Formula; Symmetry; Method; Bulk modulus [GPa]; observed
RbLiMgS2; I-4m2; DFT (r2SCAN); 28; -
Ca2RhCu3; R-3m; DFT (r2SCAN); 90; -
ReTeS; F-43m; r2SCAN+rVV10; 86; -
rhombohedral Sc6TeO12; R-3; DFT (r2SCAN); 178; -
monoclinic Li2B2O8H4; P2_1/c; r2SCAN+rVV10; 43; -
TiCoPt; P4/nmm; DFT (r2SCAN); 180; -
rhombohedral Ir5Ru4; R-3m; DFT (r2SCAN); 362; -
Ta2CrOs; Fm-3m; DFT (r2SCAN); 276; -
tetragonal RhMn2Ti3; P4/mmm; DFT (r2SCAN); 161; -
CaBeAsF; P4/nmm; DFT (r2SCAN); 74; -
olivine NiLiPO4; -; r2SCAN+U; 111; bulk modulus = 94 GPa (powder, synchrotron XRD in a diamond anvil cell to 39.7 GPa)
orthorhombic InCo5La12; Immm; DFT (r2SCAN); 39; -